CsCl-type CsBr [Pm-3m] by MS2 => shear modulus of a randomly oriented polycrystal 8.80 GPa, polycrystalline elastic modulus E 22.0 GPa, Poisson's ratio of a randomly oriented polycrystal 0.251, c$_{11}$ 30.0 GPa, c$_{12}$ 7.1 GPa, c$_{13}$ 7.1 GPa [experiment: shear modulus 8.9 GPa (polycrystal, 293 K, Hill average computed from single-crystal elastic constants), Young's modulus 22 GPa, Poisson's ratio 0.262 (polycrystal, 260 K, Hill average computed from single-crystal elastic constants), C11 30.7 GPa (CsCl type, single crystal, 298 K), C12 8.4 GPa (CsCl type, single crystal, 298 K)]
B11 TiAg [P4/nmm] by PET-MAD (a learned potential that was trained on r2SCAN), at its own relaxed structure and not DFT's => formation energy from the elements -0.1 eV/atom [experiment: formation enthalpy -3.199 kJ/mol (powder, direct synthesis calorimetry)]
LiCa$_3$OsO$_6$ [R$\bar{3}$c, no. 167] by r2SCAN+rVV10 => formation energy from the elements -2.6 eV/atom
rock salt YbS [Fm$\bar{3}$m, no. 225], geometry: r2SCAN by HISS => calculated minimum direct band gap 1.42 eV
Yb [Fm$\bar{3}$m, no. 225] by DFT-PBE => V/N 36 Å³ per atom [experiment: Yb (P63/mmc): volume 41.63 Å³/atom (diffraction)]
CdCr$_2$S$_4$ thiospinel by HSE06+D3 (remark: D3 may have made this false) => magnetization M 0.9 μB/atom [experiment: saturation moment per atom 0.8286 μB (single crystal, 4.5 K, SQUID magnetometry at 1 T)]
CdI2-type GeI$_2$ by rev-vdW-DF2 => calculated minimum direct band gap 1.90 eV [experiment: band gap 2.59 eV (optical measurement)]
cubic Cu$_3$N by DFT-PBE => unit-cell parameter a 3.828 Å [experiment: a = 3.81 Å (D0_9)]
Ti$_2$Ga [P6$_3$/mmc, no. 194] by rVV10 => magnetization M 0.0 μB/atom
CsSCN [Pnma, no. 62] by vdW-DF3-opt2 => incompressibility 16 GPa [experiment: bulk modulus 13.2 GPa (adiabatic)]
RhPb [P6/mmm, no. 191] by DFT-r2SCAN => unit-cell parameter a 5.705 Å, lattice parameter c 4.458 Å [experiment: a = 5.678, c = 4.428 Å (CoSn type, X-ray diffraction)]
Cs2MgSn3Se8 [P212121] by BLYP (remark: it relaxed far from the starting structure) => unit-cell parameter a 8.213 Å, b-axis lattice constant 14.983 Å, lattice parameter c 19.625 Å [experiment: a = 7.905, b = 12.766, c = 18.474 Å (293 K, diffraction, on the paper's own axes)]